DFT results

At the r²SCAN level, CsNbS$_2$ in P$\bar{6}$m2 shows an atomic volume of 22.6 Å^3/atom. According to HISS, NbGe$_2$ in I4/mmm has an atomic volume of 15.9 Å^3/atom. At the DFT-LDA level, V2MoO8 in Cmm2 (+1% biaxial strain in the (001) plane) shows an atomic volume of 12.4 Å^3/atom. As measured, unstrained V2MoO8 (Cmm2) has a volume of 13.18 Å³/atom (diffraction). According to DFT-LDA, TaPt$_3$ in P4/mmm has an atomic volume of 15.2 Å^3/atom. Experiment gives TaPt3 (Pmmn) a volume of 15.39 Å³/atom (diffraction).